| compound | symmetry | case | theory | remark | result | measured |
|---|---|---|---|---|---|---|
| Ni1 Rh2 Ti1 | P4/mmm, No. 123 | - | BEEF-vdW | - | N(E) within ~0.4 eV of E_F 0.952 states/eV per atom | - |
| Ti2Ta2Co3RuAl8 | Fmm2 | - | GGA-PBEsol | - | V/N 15 Å³ per atom | - |
| Ir4 Mg1 Y1 | F-43m, No. 216 | neutral Mg-on-Ir antisite, cell size N_atoms = 24 | r²SCAN | - | average displacement of first-nearest-neighbor atoms away from the defect site 0.040 Å; maximum displacement of a host atom from its unrelaxed position 0.095 Å | - |
| 1T-titanium disulphide | P-3m1, No. 164 | Na at the Ti position, 1 in every 9 substituted | rVV10 | - | N(E) within ~0.4 eV of E_F 0.385 states/eV per atom | - |
| Ge3 Hf2 N8 Si1 | Cm, No. 8 | In at the Ge position (3-fold site), 1 in every 6 substituted | GGA-PBEsol | - | ΔE_sub 1.4 eV | - |
| Cu3 Mo1 Ti4 | P4/mmm, No. 123 | Mn at the Mo position, 1 in every 4 substituted | GGA-PBEsol | doubtful | largest single-site spin moment (m_max) 0.540 Bohr magnetons | - |
| Ti2Pd3 | Cmcm | (010) surface, 7.0 Å film | HSE | doubtful: it includes the strain energy of another functional's geometry | surface formation energy 1.7 J m-2 | - |
| Ba1 Pt4 Si4 | - | thin film exposing the (100) face, thickness t ≈ 13 Å (ordered-cell indices), Cu substitution at the outermost Pt sites | GGA-PBEsol | - | E_vac − E_F 4.1 eV | - |
| Hf1 Ni4 Zr1 | F-43m, No. 216 | neutral vacant Hf site, supercell size: 24 atoms, reference: pure elements | rev-vdW-DF2 | doubtful: it includes the strain energy of another functional's geometry | ΔE_f 0.8 eV | - |
| tristrontium dibismuthide (Sr3Bi2) | R-3, No. 148 | Te at the Bi position, x_Te = 16.7% | r²SCAN | - | cell parameter a 9.872 Å; cell length c 21.17 Å; average bond length at the dopant site (8 nearest neighbors) 3.553 Å; per-atom volume change ΔV/V_0 -1.887 % | - |
| C2 In1 Sn1 Y4 (11-20) surface | P-6m2, No. 187 | 8.9 Å thick film | GGA-PBEsol | - | E_vac − E_F 2.7 eV | - |
| Ba2 Ni1 P1 | R3m, No. 160 | neutral vacant Ba site (site 2 of 2), supercell size: 28 atoms, reference: pure elements | r²SCAN | - | ΔE_f 1.8 eV | - |
| Ni2 Pt1 Ru3 | Pmma, No. 51 | - | HSE | - | calculated bandgap energy 0.0 eV | - |
| In1 Se3 Y1 | R3m, No. 160 | ultrathin sheet, 3-layer stack | rev-vdW-DF2 | doubtful | E_vac − E_F 4.1 eV | - |
| Cd1 S3 Se3 Zn5 | R3, No. 146 | neutral vacant Zn site (site 2 of 3), cell size N_atoms = 24 | HSE | doubtful: the moment doesn't fit the electron count, so bands are partly filled on this k-mesh | calculated max. energy gap near E_F 1.910 eV; calculated HOMO-LUMO energy gap ΔE_HL 0.000 eV; net spin magnetic moment per cell 0.999 Bohr magnetons; largest single-site spin moment (m_max) 0.108 Bohr magnetons | - |
| platinum disulphide (PtS2) | P6_3mc, No. 186 | - | LDA (VWN) | - | calculated bandgap energy 0.8 eV | PtS2 (P-3m1): band gap = 0.95 eV (layer-type structure) |
| Fe2 Ni1 Pt1 | R-3m, No. 166 | - | GGA-PBEsol | - | elastic tensor component C12 149.9 GPa; elastic tensor component C13 132.0 GPa; elastic tensor component C33 388.4 GPa; elastic tensor component C44 76.81 GPa; largest single-site spin moment (m_max) 2.730 Bohr magnetons; Poisson's ratio (Hill) 0.309 | - |
| C1 Ge3 Si1 | Cm, No. 8 | - | MACE-MPA-0 (machine-learned potential) | - | incompressibility 105 GPa | - |
| K8 Na3 Tl13 | R-3m, No. 166 | neutral Na-on-Tl antisite (next to 4 K, 2 Na and 6 Tl), cell size N_atoms = 24 | HLE17 | - | N(E) within ~0.4 eV of E_F 0.425 states/eV per atom | - |
| Ca1 Ga6 Pt4 | P-6m2, No. 187 | Al at the Ga position (5-fold site), 1 in every 18 substituted | HSE | - | ΔE_sub -0.6 eV | - |
| Co1 Ru1 Ta1 Ti1 | Pmmm, No. 47 | - | EV93 | - | N(E) within ~0.4 eV of E_F 0.631 states/eV per atom; spin polarization near E_F 35.66 %; largest single-site spin moment (m_max) 1.431 Bohr magnetons | - |
| C15 NbCr2 | - | - | GGA-PBEsol | - | V/N 14 Å³ per atom | volume = 14.13 Å³/atom (diffraction) |
| Zr3TaC2N2 | R-3m | - | GGA-PBEsol | - | elastic tensor component C33 481.2 GPa; elastic tensor component C44 213.9 GPa; Poisson's ratio (Hill) 0.228; aggregate compressional wave velocity V_P 7.669 km s⁻¹; aggregate shear-wave velocity V_S 4.553 km s⁻¹; elastic Debye temperature θ_D 659.8 K | - |
| Ge6 Mo2 W1 (010) surface | Immm, No. 71 | 12.3 Å thick film | GGA-PBEsol | - | N(E) within ~0.2 eV of E_F 0.679 states/eV per atom | - |
| InAl2P3 | Cc | - | r²SCAN | - | electron effective mass 0.33 m_e | - |
| Au5 Ge1 In1 | P4/mmm, No. 123 | - | GGA-PBEsol | - | N(E) within ~0.4 eV of E_F 0.320 states/eV per atom | - |
| CaFAt | - | Na substituting for Ca in a sheet, 1 in 8 | GAM | doubtful: the moment doesn't fit the electron count, so bands are partly filled on this k-mesh | net spin magnetic moment per cell 0.573 Bohr magnetons; largest single-site spin moment (m_max) 0.096 Bohr magnetons | - |
| Ni2 Pd2 Sc1 Y11 | Pm, No. 6 | distant pair | r²SCAN+rVV10 | - | calculated HOMO-LUMO energy gap ΔE_HL 0.000 eV | - |
| Mg4 Mn1 S1 Te4 | I-4, No. 82 | - | PET-OMat-S+D3(BJ) (machine-learned potential) | - | V/N 30 Å³ per atom | - |
| La4Ti3O12 | R-3 | Ta substituting for Ti (site 2 of 2), 1 in 6 | r²SCAN | - | cell parameter a 5.588 Å; cell length c 26.30 Å; average bond length at the dopant site (6 nearest neighbors) 1.990 Å; per-atom volume change ΔV/V_0 1.262 % | - |
| Cu4TiTe4 | I-42m | - | GGA-PBEsol | doubtful | orientationally averaged effective hole mass (harmonic average) 0.809 m_e | - |
| In2AsSb | P1 | Ge substituting for Sb (site 1 of 2), 1 in 8 | DFT-LDA | doubtful: it includes the strain energy of another functional's geometry | ΔE_sub 0.8 eV | - |